With PBEsol, we obtain for GaAlNa₂S₃Te in P1, #1 a bulk modulus B0 of 32 GPa.
Calculations on Zn4SeTe3 in P4/mmm with HSE06 yield a bulk modulus B0 of 60 GPa.
Experimentally, CaF2 (Fm-3m) has a smallest direct gap of 12.1 eV (far-UV reflectance). With HSE06, we obtain for cotunnite-type calcium fluoride a calculated minimum vertical band gap of 9.970 eV.
Calculations on PdPt5Ag2 in Immm with PET-MAD-S 1.6 (machine-learned potential) yield a mean atomic volume of 16 Å³ per atom.
With r²SCAN, we obtain for ThAg₂Rb₂S₄ in C2/m, #12 (on the lattice of K2Ag2ThS4) an average nearest-neighbor distance ⟨dNN⟩ of 2.748 Å and an avg. NN distance at the Rb site (11 neighbors) of 3.508 Å.
Calculations on Hg₂NiRh in P4/mmm, #123 with vdW-DF3-opt2 yield a mean atomic volume of 16 Å³ per atom.
Calculations on Al₃InP₂As₂ in Pmm2, #25 with PET-OMat-S (machine-learned potential) yield an E_form of -0.5 eV per atom.
When BaSnO3 (Pm-3m) is measured, the volume is 13.87 Å³/atom (diffraction). Calculations on cubic barium tin oxide in Pm-3m, #221 with PBEsol yield a mean atomic volume of 14 Å³ per atom.